crystal	symmetry	system	experiment	functional	remark	result
CdSnO3	R-3c	-	-	PBEsol	without LO-TO splitting	top zone-centre optical mode 694 cm⁻¹
Cs2TeO4	I4/mmm	-	-	MACE-MPA-0 (machine-learned potential)	without LO-TO splitting	top zone-centre optical mode 701 cm⁻¹
NbRuN2	Pmc2_1	-	-	SevenNet-0 (machine-learned potential)	-	softest optical mode frequency at q = 0 (negative if unstable) 62.00 cm⁻¹
CdSO4	Pmn2_1	same cell size and shape as MgSO4	-	DD-r²SCANH	-	calculated minimum direct band gap 7.973 eV
Ba2AgCuAs2	P-6m2	-	-	PBEsol	-	elastic modulus C33 74.46 GPa; elastic modulus C44 32.06 GPa; ν (Hill average) 0.251; v_L (polycrystal) 3.934 km/s; transverse elastic wave velocity in the polycrystal 2.267 km/s; Θ_D (elastic) 254.5 K
Ga2Al3As4Bi	R3m	-	-	PET-OMat-S (machine-learned potential)	without LO-TO splitting	top zone-centre optical mode 358 cm⁻¹
ZrGe2N4	R3m	-	-	PET-OMAD-S+D3(BJ) (machine-learned potential)	-	ΔE_f -0.57 eV/atom
Cs2LiAlCl6	Fm-3m	under 1 GPa	-	TPSS	-	average volume per atom 25.2 Å^3/atom
thortveitite-type Ca2As2O7	C2/m	-	-	AM05	-	calculated electronic band gap 3.82 eV
YScIn2N4	R-3m	-	-	HSE06	-	calculated electronic band gap 3.11 eV
RuCu2Al4	I4/mmm	-	-	MACE-MPA-0 (machine-learned potential)	-	K_0 140 GPa
Be2Hg2STe3	Pmm2	-	-	HSE06	-	largest Hg–ligand distance in the first coordination shell 2.791 Å
ZrS2	Fd-3m	-	ZrS2 (1T trigonal (phase I), P-3m1): highest zone-centre phonon = 332.7 cm⁻¹ (powder, Raman scattering)	PBEsol	without LO-TO splitting	top zone-centre optical mode 327 cm⁻¹
Sr5MgS6	C2/m	same cell size and shape as Ca5MgS6	-	M06	-	calculated electronic band gap 4.00 eV
CaLaTeSe	R3m	-	-	rev-vdW-DF2	-	DOS within ~0.2 eV of E_F 0.417 states/eV per atom; average Fermi velocity 5.545 10⁵ m/s
TbRu2B2	I4/mmm	-1.5% uniaxial strain along [110]	-	PBEsol+DMFT	-	highest long-lived on-site d-electron moment in the paramagnetic (PM) phase 0.120 μ_B; max. d-shell μ_inst 1.498 μ_B; mass enhancement factor 1.106